Simulation summary

[r2SCAN meta-GGA] Ga3B4As7 (space group R3m) (remark: without LO-TO splitting): maximum zone-center phonon frequency (no LO-TO splitting) = 665 1/cm
[HISS] V2Al (space group #63), ε_biax = +1% in the (010) plane: N(E) within ~0.2 eV of EF = 0.507 states/eV per atom, strain energy = 1.793 meV per atom, average in-plane stress (tensile positive) = 2.223 GPa
[DFT (PBEsol)] CuPt3 (space group #123): e-ph resistivity at 300 K (I ∥ ab) = 10.24 μΩ-cm, phonon contribution to the c-axis resistivity at 300 K = 12.18 μΩ-cm, electron-phonon coupling strength λ = 0.418, electronic mean free path ℓ at 300 K = 6.144 nm
[r²SCANh] ZnTl2Se4 (space group #82): calculated VBM–CBM gap = 1.1 eV
[optB88-vdW] CaTaGe (space group #129) (remark: doubtful: it includes the strain energy of another functional's geometry): ΔHf = -0.5 eV per atom
[DFT-LDA] Ti2TaCu3 (space group Pmmm): calculated VBM–CBM gap = 0.0 eV
[PET-OMat-S+D3(BJ) (machine-learned potential)] ScCu2GaO4 (space group #164): G_VRH = 43.64 GPa, Hill-averaged Young's modulus = 119.1 GPa, c11 = 207.1 GPa, c12 = 77.06 GPa, c13 = 103.2 GPa, c33 = 415.1 GPa
[HISS] AlNb2W3 (space group P4/mmm): softest optical mode frequency at q = 0 (negative if unstable) = 86.32 1/cm
[HSE06 hybrid DFT] Cs2CaI3Cl (space group #71): electron effective mass m* = 0.34 m_0
[DFT (PBEsol)] TiNi2B2 (space group #139): mean atomic volume = 9 Å3/atom
[PET-OMAD-S+D3(BJ) (machine-learned potential)] InCl2Br (space group #12): highest Gamma-point phonon wavenumber of the calculated cell = 281.4 1/cm
[r²SCAN0] CdI2-type HfSe2: calculated direct band gap = 3.159 eV [experiment: smallest direct gap = 2.02 eV (1T, reflectivity)]